First-principles data

[r²SCAN] monoclinic BeMnF₆ (Cc): theoretical band-gap energy = 2.64 eV
[r2SCAN+rVV10] monoclinic Mn₂Sc₂Se₅ (C2/m): theoretical band-gap energy = 0.71 eV
[HSE06] trigonal La₆Gd₂O₁₁ (P-3m1): theoretical band-gap energy = 1.28 eV
[r²SCAN] monoclinic SrN (C2/m): theoretical band-gap energy = 0.56 eV
[r²SCAN] triclinic Sr₄O₂(SO₄)S (P1): theoretical band-gap energy = 3.03 eV
[r2SCAN+rVV10] orthorhombic Cu₅Se₃ (P2₁2₁2): theoretical band-gap energy = 0.00 eV
[r2SCAN+U] Rh2O3(II)-type Fe₂O₃: theoretical band-gap energy = 2.13 eV [experimental value: Fe2O3 (α, corundum type, R-3c): band gap = 2.1 eV]
[r2SCANh] monoclinic MnFeO₃ (Cc): theoretical band-gap energy = 1.92 eV
[HSE06] Cs2AuSn (I-4c2): theoretical band-gap energy = 1.31 eV
[r2SCAN+rVV10] Tl2SnS2 (P-3m1): theoretical band-gap energy = 0.00 eV
[HSE06] monoclinic Nd₂ZnIrO₆ (P2₁/c) (remark: 4f levels left out): theoretical band-gap energy = 1.51 eV
[HSE06] triclinic K₂Hg(TeO₃)₂ (P-1): theoretical band-gap energy = 4.09 eV
[r²SCAN] tetragonal Hf₅C₂ (I4₁/a): theoretical band-gap energy = 0.00 eV
[r²SCAN] rhombohedral TaV₂C₂ (R-3m): theoretical band-gap energy = 0.00 eV
[HSE06] orthorhombic Gd₂NF₃ (Ibam): theoretical band-gap energy = 4.05 eV
[G0W0 with spin-orbit coupling] monoclinic BiS₂ (C2/m): theoretical band-gap energy = 1.27 eV [experimental value: optical gap = 1.1 eV (at an unstated temperature, by UV-Vis-NIR spectroscopy)]